DFT results

| compound | symmetry | system | method | remark | result | experimental value |
|---|---|---|---|---|---|---|
| rhombohedral InGa₂AlAs₄ | R3m | - | r2SCAN meta-GGA | - | volumetric mass density 4.986 g/cm^3; mean nearest-neighbour distance 2.480 Å; lattice parameter a 4.085 Å; c-axis lattice parameter 80.33 Å; mean bond length between the As site and its 4 nearest neighbours 2.506 Å | - |
| SrCo2O3 | Cmmm | +1.6% biaxial strain in the (010) plane | DFT (PBE) | - | volume 13.7 Å^3/atom | - |
| Fe2SSe | P4/nmm | +3% biaxial strain in the (001) plane | rev-vdW-DF2 | doubtful | calculated band gap Eg 0.00 eV | - |
| Hf3TiO8 | I-42m | +1.2% uniaxial strain along [110] | DFT (PBE) | doubtful | me* 2.87 mₑ | - |
| orthorhombic Mo₃Ni₂Al₄ | C222 | - | DFT (PBEsol) | - | volumetric mass density 6.764 g/cm^3; mean nearest-neighbour distance 2.543 Å; lattice parameter a 4.688 Å; unit-cell edge length b 8.056 Å; c-axis lattice parameter 6.671 Å; d_avg (Mo site to first-shell neighbours) 2.720 Å | - |
| stannite Cu₂CdSnS₄ | - | +1.2% isotropic strain within the (001) plane | PBE+D3 | - | calculated band gap Eg 0.00 eV | unstrained Cu2CdSnS4 (I-42m): band gap = 1.37 eV |
| Ga2AlPAs2 | Cm | - | PET-OMAD-S (machine-learned potential) | - | bulk modulus K 70 GPa | - |
| α-MoO₃ | - | +1.8% shear deformation between [010] and [100] | PBE0@PBE | - | calculated minimum direct band gap 4.950 eV | MoO3 (orthorhombic alpha-MoO3, Pnma): smallest direct gap = 3.2 eV (nanostructure, diffuse reflectance spectroscopy) |
| monoclinic Co₄B₃ | C2/c | pressure: 2.5 GPa | DFT (PBEsol) | - | degree of spin polarisation around EF -18.16 %; maximum local spin moment 0.231 μB | - |
| cristobalite-type BPO4 | I-4 | - | r2SCAN meta-GGA | - | static dielectric constant ε0 4.8 | - |
| tetragonal H₂O | I4₁/amd | - | DFT-LDA | - | calculated minimum direct band gap 5.668 eV | H2O (ice, P63/mmc): optical gap = 7.4 eV (ultraviolet absorption edge) |
| orthorhombic NbW₃Si₄ | Pmm2 | keeping the ZrW₃Si₄ lattice | DFT (PBEsol) | - | DOS within ~0.2 eV of EF 0.523 states/eV per atom | - |
| Fe3TlTe3 | P63/m | +2.4% uniaxial strain along [0001] | DFT (PBE) | - | volume 23.8 Å^3/atom | unstrained Fe3TlTe3 (P63/m): volume = 22.84 Å³/atom (diffraction) |
| C15 CaAl₂ | Fd3̄m | - | DFT (PBEsol) | - | volume 20.9 Å^3/atom | volume = 21.49 Å³/atom (diffraction) |
| inverse spinel Mg₂SnO₄ | Imma | - | PBE+D3(BJ) | - | calculated band gap Eg 2.59 eV | - |
| orthorhombic Pd₂GeSi | Pmc2₁ | - | DFT (PBEsol) | - | formation energy -0.55 eV/atom | - |